Calculated properties

At the MACE-MPA-0 (machine-learned potential) level, ordered Hf0.5Ti1.5P [I4mm] (remark: without LO-TO splitting) shows a highest phonon wavenumber at q = 0 (without LO–TO splitting) of 338 cm⁻¹.

At the HSE06 level, Mg2Cd2HgSeTe4 [Cm] (-2% biaxial strain in the (010) plane) (remark: without LO-TO splitting) shows a highest phonon wavenumber at q = 0 (without LO–TO splitting) of 289 cm⁻¹.

At the r²SCAN level, Ti2N2S [I4/mmm] (lattice parameters set to Hf2N2S values) (remark: without LO-TO splitting) shows a highest phonon wavenumber at q = 0 (without LO–TO splitting) of 508 cm⁻¹.

At the r²SCAN level, Sr4GeSeI2 [P2/m] (on the lattice of Sr4GeTeI2) (remark: without LO-TO splitting) shows a highest phonon wavenumber at q = 0 (without LO–TO splitting) of 164 cm⁻¹.

According to PBEsol, ordered In0.8Al0.2P [R3m] (remark: without LO-TO splitting) has a highest phonon wavenumber at q = 0 (without LO–TO splitting) of 431 cm⁻¹.

At the r²SCAN level, Cu3Au-type NbIr3 (uniaxial strain ∥ [111]: +1%) (remark: without LO-TO splitting) shows a highest phonon wavenumber at q = 0 (without LO–TO splitting) of 173 cm⁻¹.

According to PBEsol, ceria (ceric oxide) (remark: without LO-TO splitting) has a highest phonon wavenumber at q = 0 (without LO–TO splitting) of 435 cm⁻¹. In experiments on CeO2 (Fm-3m), the highest zone-centre phonon is 465 cm⁻¹ (fluorite).

According to PBEsol, antifluorite Mg2Ge [Fm-3m] (remark: without LO-TO splitting) has a highest phonon wavenumber at q = 0 (without LO–TO splitting) of 254 cm⁻¹.

According to r²SCAN, Au3Cu5 [Cmmm] (under an applied pressure of 9 GPa) (remark: without LO-TO splitting) has a highest phonon wavenumber at q = 0 (without LO–TO splitting) of 233 cm⁻¹.

According to r²SCAN+D3(BJ), germanium(IV) oxide [I-4m2] (remark: without LO-TO splitting) has a highest phonon wavenumber at q = 0 (without LO–TO splitting) of 953 cm⁻¹. As measured, GeO2 (rutile, P42/mnm) has a highest zone-centre phonon of 870 cm⁻¹ (B2g Raman).

According to r²SCAN, AgMn2InTe4 [I-42m] (biaxially strained by -1.5% in the (001) plane) (remark: without LO-TO splitting) has a highest phonon wavenumber at q = 0 (without LO–TO splitting) of 189 cm⁻¹.

According to r²SCAN, Zn2Cd2Se3Te [Pm] (remark: without LO-TO splitting) has a highest phonon wavenumber at q = 0 (without LO–TO splitting) of 202 cm⁻¹.

According to PET-OMAD-S (machine-learned potential), ZnAu3 [Pm-3m] (remark: without LO-TO splitting) has a highest phonon wavenumber at q = 0 (without LO–TO splitting) of 153 cm⁻¹.

At the PET-OMat-S (machine-learned potential) level, RbY2TlS4 [P-6m2] (remark: without LO-TO splitting) shows a highest phonon wavenumber at q = 0 (without LO–TO splitting) of 298 cm⁻¹.

According to r²SCAN, Ag2SiTe3 [Cmc2_1] (remark: without LO-TO splitting) has a highest phonon wavenumber at q = 0 (without LO–TO splitting) of 366 cm⁻¹.

According to r²SCAN, AgAuCdSiS4 [I-4] (remark: without LO-TO splitting) has a highest phonon wavenumber at q = 0 (without LO–TO splitting) of 494 cm⁻¹.